Computed values

Calculations on AuCu3-type YIn3 (Pm-3m) with PET-OMAD-S (machine-learned potential) yield a bulk modulus B0 of 60 GPa.
With DFT-PBE, we obtain for TiVSi₄ (F222) an atomic volume of 14 Å3/atom.
With PET-OMat-S (machine-learned potential), we obtain for GaAuSc (P6₃mc) a shear modulus (VRH average) of 39.95 GPa, a Hill-averaged Young's modulus of 105.1 GPa, an elastic stiffness constant C11 of 187.4 GPa, an elastic stiffness constant C12 of 94.97 GPa, an elastic stiffness constant C13 of 63.07 GPa and an elastic stiffness constant C33 of 98.70 GPa.
With PET-OMat-S (machine-learned potential), we obtain for Zr₂HfN₃ (P3̄m1) an E_f of -1.8 eV per atom.
Calculations on 2H-AlAgO₂ with DFT-PBEsol yield an atomic volume of 11 Å3/atom. Experimentally, it has a volume of 11.09 Å³/atom (diffraction).
Calculations on marcasite-type FeSe₂ with hybrid DFT (HSE06) yield a calculated lowest direct band-gap energy E_dir of 2.090 eV.
Calculations on bcc V (-0.5% (001) biaxial strain) with DFT-PBE yield an atomic volume of 13 Å3/atom. In experiments on unstrained V (Im-3m), the volume is 13.88 Å³/atom (diffraction).
With DFT-PBEsol, we obtain for Rb3KCl4 (Pm-3m) a polycrystalline shear wave velocity of 1.806 km/s and a θD^el of 184.9 K. In experiments on K0.25Rb0.75Cl (alloy, rock salt, Fm-3m), the transverse speed of sound is 1.733 km/s (300 K, Hill average from single-crystal stiffnesses, resonance).
With DFT-PBEsol, we obtain for CaGaSiH (P3m1) (-3% biaxial strain in the (0001) plane) (remark: doubtful) an average of the two in-plane principal stresses (tension taken as positive) of -6.671 GPa.
With PET-OMAD-S (machine-learned potential), we obtain for rock-salt TaC (Fm-3m) (at 4 GPa) a shear modulus (VRH average) of 160.5 GPa, a Hill-averaged Young's modulus of 413.3 GPa, an elastic stiffness constant C11 of 700.2 GPa, an elastic stiffness constant C12 of 135.6 GPa, an elastic stiffness constant C44 of 107.9 GPa and a Hill-averaged Poisson ratio of 0.287. Experiment gives TaC (B1, Fm-3m) at ambient pressure a shear modulus of 220 GPa (300 K), a C11 of 595 GPa (single crystal, ultrasonics), a C12 of 150 GPa (single crystal, neutron data) and a C44 of 190 GPa (single crystal, neutron data). Experiment gives TaC (Fm-3m) at ambient pressure a Young's modulus of 538 GPa (polycrystal, 298 K, C/Ta 0.994, adjusted to zero porosity) and a Poisson's ratio of 0.24 (298 K).
With revPBE, we obtain for ordered Ga₀.₅In₀.₅As (R3̄m) an electronic DOS in a window of about ±0.2 eV centered on the Fermi energy of 0.564 states/eV per atom and an avg. Fermi velocity vF of 7.682 10⁵ m/s.
Calculations on scheelite ZrGeO₄ with DFT-PBE yield a conduction-band effective mass of 0.85 m_e.